Calculated properties

crystal & symmetry & case & method & bulk modulus [GPa] & measured \\
\hline
Cd$_3$PSb & Cmme, orthorhombic & - & PET-OMAD-S (machine-learned potential) & 40 & - \\
GeSc$_2$Te$_4$ & Cccm, orthorhombic & - & PET-OMat-S (machine-learned potential) & 46 & - \\
ordered Sn$_{0.5}$Ge$_{0.5}$S$_{0.5}$Se$_{1.5}$ & P3m1, trigonal & - & PET-MAD-S 1.6+D3(BJ) (machine-learned potential) & 39 & - \\
AlGaInN$_3$ & P3m1, trigonal & - & PET-OMat-S (machine-learned potential) & 153 & - \\
cubic CsCdCl3 & Pm-3m & - & MS2 & 34 & - \\
ordered Ta$_{0.5}$Nb$_{0.5}$As$_{0.5}$P$_{0.5}$ & Imm2, orthorhombic & - & PET-MAD-S 1.6 (machine-learned potential) & 163 & - \\
2H-gallium(III) antimonide & - & - & DFT (PBE) & 45 & GaSb (zincblende, F-43m): bulk modulus = 56 GPa \\
PtPdSi & P$\bar{6}$2m, hexagonal & - & PET-OMat-S (machine-learned potential) & 189 & - \\
Al$_2$CoCu & Fm$\bar{3}$m, cubic & - & PET-OMat-S (machine-learned potential) & 145 & - \\
zinc-blende magnesium selenide & F$\bar{4}$3m, cubic & - & SevenNet-0 (machine-learned potential) & 48 & MgSe (Fm-3m): bulk modulus = 62.8 GPa (powder, energy-dispersive X-ray diffraction under pressure) \\
ordered PbS$_{0.5}$Se$_{0.5}$ & R$\bar{3}$m, rhombohedral & - & DFT-LDA & 62 & - \\
wurtzite AlSb & P63mc & on the lattice of GaSb & PET-MAD-S 1.6+D3(BJ) (machine-learned potential) & 58 & unstrained AlSb (F-43m): bulk modulus = 59.3 GPa (single crystal, 300 K) \\